DFT results

Calculations on CoFePtNi (Pmmm) with SevenNet-l3i5 (machine-learned potential) yield a lowest optical phonon frequency at Γ (imaginary shown as negative) of 61.51 1/cm.

Calculations on In₅GaSbAs₅ (P3m1) with MACE-MPA-0 (machine-learned potential) yield a lowest optical phonon frequency at Γ (imaginary shown as negative) of 25.51 1/cm.

With MACE-MPA-0+D3(BJ) (machine-learned potential), we obtain for Mg₂TiSiO₆ (Cm) a lowest optical phonon frequency at Γ (imaginary shown as negative) of 136.9 1/cm.

With MACE-MPA-0 (machine-learned potential), we obtain for Ag₇MnAs₄ (P4̄2m) a lowest optical phonon frequency at Γ (imaginary shown as negative) of -50.43 1/cm.

Calculations on Co₅Pd₃ (P6̄m2) with MEAM (force field) yield a lowest optical phonon frequency at Γ (imaginary shown as negative) of 43.51 1/cm.

Calculations on α-NiS (P63/mmc) (+2% biaxial strain in the (0001) plane) with DFT-PBEsol yield a lowest optical phonon frequency at Γ (imaginary shown as negative) of 59.27 1/cm.

Calculations on Ti₂CrMoAl₁₂ (P4/mmm) with PET-OMat-S (machine-learned potential) yield a lowest optical phonon frequency at Γ (imaginary shown as negative) of 86.51 1/cm.

With SevenNet-0 (machine-learned potential), we obtain for a free-standing 2D crystal of WCrO₆ a lowest optical phonon frequency at Γ (imaginary shown as negative) of -98.05 1/cm.

Calculations on beta-quartz germanium(IV) oxide with DFT-r2SCAN yield a lowest optical phonon frequency at Γ (imaginary shown as negative) of -112.3 1/cm, a mean clamped-ion dielectric constant of 2.602, a n∞ (orientational average) of 1.613 and a birefringence n∥ − n⊥ relative to the optic axis of 0.010. As measured, GeO2 (P42/mnm) has an electronic permittivity of 4.4 (along c). As measured, GeO2 (amorphous) has a refractive index of 1.61 (at 587.1 nm). As measured, GeO2 (hexagonal, P3121) has a size of the birefringence of 0.04.

Calculations on zirconium monosilicide (Cmmm) with DFT (LDA) yield a lowest optical phonon frequency at Γ (imaginary shown as negative) of 107.8 1/cm.

Calculations on cadmium dichloride (R3̄m) (shear strain of +1.5% between the [11̄00] and [0001] directions) with rev-vdW-DF2 yield a lowest optical phonon frequency at Γ (imaginary shown as negative) of 126.3 1/cm.

With DFT-PBEsol, we obtain for KLiTa₂O₆ (R3) a lowest optical phonon frequency at Γ (imaginary shown as negative) of 34.53 1/cm, a mean clamped-ion dielectric constant of 5.075, a n∞ (orientational average) of 2.253 and a birefringence n∥ − n⊥ relative to the optic axis of -0.032.

Calculations on a sheet of WS2 (+1% uniaxial strain along a shortest lattice vector, other dimensions held) with DFT-r2SCAN yield a lowest optical phonon frequency at Γ (imaginary shown as negative) of 291.1 1/cm.

With DFT (LDA), we obtain for TiGeC₂ (P6₃mc) (-0.8% biaxial strain parallel to (0001)) a lowest optical phonon frequency at Γ (imaginary shown as negative) of 73.61 1/cm.

Calculations on Pd₃Ag (I4/mmm) with DFT-PBEsol yield a lowest optical phonon frequency at Γ (imaginary shown as negative) of 138.1 1/cm.

Calculations on CoAl₃ (P4/mmm) (-1.2% [100] uniaxial strain) with EAM (force field) yield a lowest optical phonon frequency at Γ (imaginary shown as negative) of 133.1 1/cm.

With MACE-MPA-0+D3(BJ) (machine-learned potential), we obtain for Sc₃TaO₇ (Cmmm) a lowest optical phonon frequency at Γ (imaginary shown as negative) of -261.4 1/cm.

Calculations on Al2PSb (R3m) (-2.4% biaxial strain in the (11-20) plane) with DFT (LDA) yield a lowest optical phonon frequency at Γ (imaginary shown as negative) of 61.69 1/cm.

Calculations on TaW (Cmmm) with DFT-r2SCAN yield a lowest optical phonon frequency at Γ (imaginary shown as negative) of 144.8 1/cm.

Calculations on Cd₂GaIn₃O₈ (R3̄m) with MACE-MPA-0 (machine-learned potential) yield a lowest optical phonon frequency at Γ (imaginary shown as negative) of 82.57 1/cm.

With DFT-PBE, we obtain for potassium cadmium trifluoride (Pm3̄m) (in the KZnF₃ lattice) a lowest optical phonon frequency at Γ (imaginary shown as negative) of -126.1 1/cm, a mean clamped-ion dielectric constant of 2.381, a n∞ (orientational average) of 1.543 and a birefringence n∥ − n⊥ relative to the optic axis of 0.000. In experiments on unstrained KCdF3 (Pnma), the refractive index is 1.46 (at 589 nm).

Calculations on CoAg3 (Pmm2) with EAM (force field) yield a lowest optical phonon frequency at Γ (imaginary shown as negative) of 80.23 1/cm.

Calculations on MgPbSSe (R3m) ((112̄0) plane strained biaxially by -2.4%, remaining dimensions unchanged) with DFT-PBE yield a lowest optical phonon frequency at Γ (imaginary shown as negative) of 74.95 1/cm.

Calculations on LiBiO2 (R-3m) with DFT-PBE yield a lowest optical phonon frequency at Γ (imaginary shown as negative) of -179.5 1/cm.

Calculations on SnGeO₄ (F4̄3m) with DFT-r2SCAN yield a lowest optical phonon frequency at Γ (imaginary shown as negative) of -132.8 1/cm.

Calculations on a sheet of GeBiScTe4 with DFT-r2SCAN yield a lowest optical phonon frequency at Γ (imaginary shown as negative) of 29.40 1/cm.

With PET-OMat-S (machine-learned potential), we obtain for V₃CrO₈ (C2/m) a lowest optical phonon frequency at Γ (imaginary shown as negative) of 120.3 1/cm.

With EAM (force field), we obtain for Ti₃Ta₂ (P3m1) a lowest optical phonon frequency at Γ (imaginary shown as negative) of 10.62 1/cm.

Calculations on KNaI₂ (R3̄m) (+1.5% biaxial strain parallel to (0001)) with DFT-PBEsol yield a lowest optical phonon frequency at Γ (imaginary shown as negative) of 51.12 1/cm.

Calculations on lanthanum(III) iodide (P6₃/m) with DFT-PBE yield a lowest optical phonon frequency at Γ (imaginary shown as negative) of 39.35 1/cm, a mean clamped-ion dielectric constant of 5.376, a n∞ (orientational average) of 2.319 and a birefringence n∥ − n⊥ relative to the optic axis of 0.137.

Calculations on Ca₂ZrTiO₆ (Pmm2) with SevenNet-l3i5 (machine-learned potential) (remark: doubtful: it relaxed to a cell whose proportions differ from the given one's by over 8%) yield a lowest optical phonon frequency at Γ (imaginary shown as negative) of 73.33 1/cm.

With GFN1-xTB (tight binding), we obtain for germanium-III a lowest optical phonon frequency at Γ (imaginary shown as negative) of 52.69 1/cm.